MnNiO5Sr2 (P4/mmm, No. 123) | r2SCAN meta-GGA | total magnetic moment per atom 0.00 μ_B/atom
CsBF4 (P63mc) | HSE06 hybrid DFT | total magnetic moment per atom 0.00 μ_B/atom
Ni2Mn3O8 (C2/m) | HSE06 hybrid DFT | total magnetic moment per atom 0.38 μ_B/atom
GaInRu (Fdd2, No. 43) | r2SCAN meta-GGA | total magnetic moment per atom 0.00 μ_B/atom
CrI4Li2 (C2/m, No. 12) | r2SCAN+rVV10 | total magnetic moment per atom 0.00 μ_B/atom
GeNb2O7 (P2/c, No. 13) | r2SCAN meta-GGA | total magnetic moment per atom 0.00 μ_B/atom
La2H4Te (P-3m1) | r2SCANh | total magnetic moment per atom 0.00 μ_B/atom
LiCa7 (Im-3m) | r2SCAN meta-GGA | total magnetic moment per atom 0.00 μ_B/atom
Ag2INaS (Amm2, No. 38) | r2SCAN+rVV10 | total magnetic moment per atom 0.00 μ_B/atom
Be2MnO3 (Cc, No. 9) | r2SCAN meta-GGA | total magnetic moment per atom 0.00 μ_B/atom
PaRbSe3 (Pm-3m, No. 221) | r2SCAN meta-GGA | total magnetic moment per atom 0.00 μ_B/atom
TaO2F (P4/mmm) | r2SCAN meta-GGA | total magnetic moment per atom 0.00 μ_B/atom
MnTiF6 (R-3) | DFT (PBE) | total magnetic moment per atom 0.00 μ_B/atom
Ac2GeMnO6 (Fm-3m, No. 225) | r2SCAN+U | total magnetic moment per atom 0.00 μ_B/atom
SnSrTe4Tl2 (I-42m, No. 121) | r2SCAN+rVV10 | total magnetic moment per atom 0.00 μ_B/atom
IrPt8B (P-31m) | DFT (PBE) | total magnetic moment per atom 0.00 μ_B/atom
PrW2B6 (Immm) | DFT (PBE) (remark: 4f moments left out) | total magnetic moment per atom 0.00 μ_B/atom
Cl4Cs2OU (P4/mmm, No. 123) | r2SCAN meta-GGA | total magnetic moment per atom 0.00 μ_B/atom
Hf3TiO8 (Fmm2) | r2SCANh | total magnetic moment per atom 0.00 μ_B/atom
Ge2HoPt2 (P4/nmm, No. 129) | DFT (PBE) (remark: 4f moments left out) | total magnetic moment per atom 0.00 μ_B/atom
HgSnSr2 (Fm-3m, No. 225) | HSE06 hybrid DFT | total magnetic moment per atom 0.00 μ_B/atom
Y3Co5 (Cmcm) | DFT (PBE) | total magnetic moment per atom 0.00 μ_B/atom
As2CsLaLi2 (P-3m1, No. 164) | r2SCAN meta-GGA | total magnetic moment per atom 0.00 μ_B/atom
PbFCl-type dysprosium oxychloride | DFT (PBE) (remark: 4f moments left out) | total magnetic moment per atom 0.00 μ_B/atom; vs expt.: saturation moment per atom = 3.067 μB (tetragonal PbFCl-type, single crystal, in a saturating field, along a, 2 K, magnetometry)
CsInTe3 (P21/c) | r2SCAN+rVV10 | total magnetic moment per atom 0.00 μ_B/atom
Ga2IrZn (P42/mnm, No. 136) | r2SCAN meta-GGA | total magnetic moment per atom 0.00 μ_B/atom
CoCuGa2Mn4 (Pmn21, No. 31) | r2SCAN meta-GGA | total magnetic moment per atom 0.00 μ_B/atom
CuF6Mn2 (P21/c, No. 14) | r2SCAN+U (remark: the magnetic order is undecided) | total magnetic moment per atom 0.00 μ_B/atom
Ba3O9RaTa2 (P3, No. 143) | DFT (PBEsol) | total magnetic moment per atom 0.00 μ_B/atom
Br5Co2I (Fdd2, No. 43) | r2SCAN+rVV10 | total magnetic moment per atom 0.00 μ_B/atom
AuGeLaPdSn (P4/nmm, No. 129) | r2SCAN meta-GGA | total magnetic moment per atom 0.00 μ_B/atom
phosphorus pentachloride (P63/mmc, No. 194) | r2SCAN+D4 | total magnetic moment per atom 0.00 μ_B/atom